Simulation summary

## Co3Nb2O8 (space group No. 2)
DFT (PBEsol) results
computed bandgap energy: 0.00 eV

## chalcopyrite ZnSiN2, under biaxial strain of -1.2% in the (001) plane
DFT-LDA results
computed bandgap energy: 3.36 eV

## HgBe3S3Se (space group No. 160)
HSE06 hybrid DFT results
computed bandgap energy: 2.26 eV

## MgTe (space group F-43m), +6.75% shear strain between [001] and [110]
r2SCAN50 results
computed bandgap energy: 5.24 eV
measured: unstrained MgTe (F-43m): band gap = 3.67 eV (2 K)

## Bi2O2S (space group No. 58)
DFT-LDA results
computed bandgap energy: 0.60 eV

## V2Pt3 (space group No. 139)
r2SCAN+SOC results
computed bandgap energy: 0.00 eV

## Mg2TeSe (space group No. 26)
GW (G0W0 from r2SCAN) results
computed bandgap energy: 3.74 eV

## OsAsSb (space group Pmn21)
B1WC results
computed bandgap energy: 1.25 eV

## SnAgGe (space group No. 216)
HSE12s results
computed bandgap energy: 0.00 eV

## CaMgAgAlS4 (space group No. 82)
r2SCAN+D3(BJ) results
computed bandgap energy: 2.74 eV

## BaHgO2 (space group No. 194)
DD-RSH-CAM results
computed bandgap energy: 5.43 eV

## LaCu2InO4 (space group P-3m1), -3% biaxial strain in the (0001) plane
HSE06 hybrid DFT results
computed bandgap energy: 1.79 eV

## HfTa3Pd2Si4 (space group Cm)
HSE06 hybrid DFT results
computed bandgap energy: 0.00 eV

## zinc-blende GaAs, +0.75% [110]/[001] shear strain
r2SCAN+D3(BJ) results
computed bandgap energy: 1.05 eV
measured: unstrained GaAs (F-43m): band gap = 1.4 eV (300 K)

## Li2BaS2 (space group No. 139)
rSCAN results
computed bandgap energy: 2.36 eV

## beta-Si3N4
HSE06 hybrid DFT results
computed bandgap energy: 5.79 eV
measured: Si3N4 (cubic spinel, Fd-3m): band gap = 4.8 eV (powder, soft X-ray absorption and emission spectroscopy)

## Au2Tl2I3Br5 (space group No. 1)
rVV10 results
computed bandgap energy: 0.31 eV

## As2Se3 (space group No. 166)
N12-SX results
computed bandgap energy: 0.86 eV
measured: As2Se3 (amorphous): optical gap = 1.73 eV (300 K, bulk glass)

## FeAlGe (space group P4/nmm), +6.75% shear strain between [110] and [001]
HSE06 hybrid DFT results
computed bandgap energy: 0.00 eV

## SrRuO3 (space group No. 140)
PBEsol+DMFT results
computed bandgap energy: 0.00 eV
measured: SrRuO3 (Pnma): band gap = 0 eV (a metal, no gap)

## IrPd3Al4 (space group No. 123)
PBEsol+SOC results
computed bandgap energy: 0.00 eV

## Al2SiS (space group No. 122)
DFT (PBEsol) results
computed bandgap energy: 1.03 eV

## HgMg2S3 (space group No. 8)
RS-DDH results
computed bandgap energy: 2.46 eV

## tetragonal PbTiO3 (space group P4mm), +1% biaxial strain in the (110) plane
TPSSh results
computed bandgap energy: 2.63 eV